Computed values

[revPBE] ordered Hf0.75Zr0.25O2 (P1), neutral point defect Va_O (site 2 of 8), 24-atom cell, μ_i = μ_i(pure element) (remark: doubtful: it includes the strain energy of another functional's geometry): energy of formation = 6.1 eV
[PBEsol+D3(BJ)] SeTe5 (P2), (1 0 0) facet, 11.6-Å-thick slab (remark: doubtful: it includes the strain energy of another functional's geometry): surface energy γ = 0.9 J/m^2
[r2SCAN meta-GGA] LaIr3 (C2/m), neutral C interstitial, 36-atom cell: DOS within ~0.4 eV of E_F = 0.763 states/eV per atom
[DFT (PBEsol)] Ge5Si (P3m1), neutral point defect Si_i, 24-atom simulation cell: maximum change in position of a host atom = 1.513 Å
[DFT (PBEsol)] ordered Ga0.5Al0.5P0.5Sb0.5 (R3m): a-axis length = 4.102 Å, lattice constant c = 20.21 Å
[DFT (PBEsol)] aluminium nitride, 2D sheet: valence band maximum below the vacuum level = 5.4 eV
[DFT (PBE)] C5Hf8 (R-3m), point defect W_Hf (3-fold site), 1/16 substitution: a-axis length = 6.531 Å, lattice constant c = 15.96 Å, mean dopant–neighbour distance over the 3 closest atoms = 2.142 Å, volume change per atom = -1.603 %
[PBE+D3(BJ)] ordered Hf0.75Zr0.25Se2 (P2/m), point defect Bi_Se (site 3 of 4), 1/16 substitution (remark: doubtful): M_tot per cell = 0.474 μ_B, maximum spin magnetic moment on a single atom = 0.102 μ_B
[PET-OMat-S (machine-learned potential)] CdAg (P4/mmm) (remark: doubtful: the cell and its end members may not have kept one structure): mixing energy relative to Cd and Ag in the Fm-3m structure = -68.50 meV per atom
[DFT (PBE)] Ge2Si3O10 (C2), neutral Ge-on-Si antisite (site 1 of 2), 30-atom cell, from the pure elements: energy of formation = 3.5 eV
[r2SCAN meta-GGA] Al2GaIn3P6 (P1): E_form = -0.5 eV atom⁻¹
[HSE06@PBE] ordered W0.5Mo0.5Se1.5Te0.5 (Pmc21), 2D sheet, layer count 2 (remark: doubtful): E_vac − E_CBM = 4.0 eV
[HSE06@PBE] LaTaO4 (I-4m2), (100) surface, 4.0 Å film: calculated E_g (direct) = 6.112 eV
[WC] In4TeSe2S (P3m1), neutral In vacancy (site 1 of 4), 32-atom cell, from the pure elements (remark: doubtful: it includes the strain energy of another functional's geometry): energy of formation = 2.8 eV
[DFT (PBE)] ordered Mg0.5Zn0.5O (R-3m), (10-10) facet, 4.3-Å-thick slab: calculated bandgap = 0.9 eV; vs experiment: Mg0.5Zn0.5O (alloy): band gap 4.5 eV (film, metastable solid solution)
[r2SCAN meta-GGA] ordered Ga0.5Al0.5As (P3m1), (11-20) facet, 4.0-Å-thick slab: mean nearest-neighbor separation = 2.387 Å, slab thickness between the outermost nuclei = 2.426 Å, minimum atomic pair distance r_min = 2.382 Å
[DFT (PBEsol)] copper indium selenide (P3m1), (11-20) facet, 4.1-Å-thick slab: surface energy γ = 0.3 J/m^2
[r2SCAN meta-GGA] ordered Ga0.4Al0.6Sb (C2), (1 0 0) facet, 19.4-Å-thick slab: E_vac − E_CBM = 4.1 eV
[DFT (PBEsol)] ruthenium ditelluride (Pa-3), (0 0 1) facet, 6.4-Å-thick slab: valence band maximum below the vacuum level = 4.8 eV
[WC] AlHf2N3Ti2 (P63/mmc), point defect Zr_Hf, with 25% zirconium: DOS within ~0.4 eV of E_F = 0.285 states/eV per atom
[MS2] 3C-gallium monophosphide, (1 1 0) facet, 9.7-Å-thick slab: valence band maximum below the vacuum level = 5.6 eV; vs experiment: ionisation energy 6.01 eV ((110) face)
[DFT-LDA] BiSbSnTe4 (R3m): average volume per atom = 32 Å³ per atom
[PBE+D3(BJ)] ordered GaSe0.75S0.25 (P3m1), point defect Te_Se (site 2 of 3), 1/12 substitution: substitution energy E_sub = 0.7 eV
[DFT (PBE)] PbSnTe3 (R3m), (11-20) facet, 6.5-Å-thick slab: calculated bandgap = 0.3 eV